Task: estimate the r2SCAN+rVV10 result for cubic RbNbCl6 (F-43m).
Answer: volume 30 Å³/atom

Task: estimate the r2SCAN+U result for LiCoO2 (P63/mmc).
Answer: energy of formation -1.7 eV/atom
Measurements on LiCoO2 (R-3m) find a formation enthalpy of -678.1 kJ/mol (powder, 298 K, high-temperature oxide melt drop solution calorimetry).

Task: estimate the r2SCAN+rVV10 result for ZrTi(CN2)N2 (P3m1).
Answer: static permittivity 23

Q: What does a learned potential, which relaxed it where DFT didn't give for Hf3Ru3Si2B (P-62m)?
A: The volume, as a learned potential alone relaxes it is 14.55 Å³ per atom, the formation energy, as a learned potential alone relaxes it is -0.880 eV per atom and the energy above rivals, as a learned potential alone relaxes it is 65 meV per atom.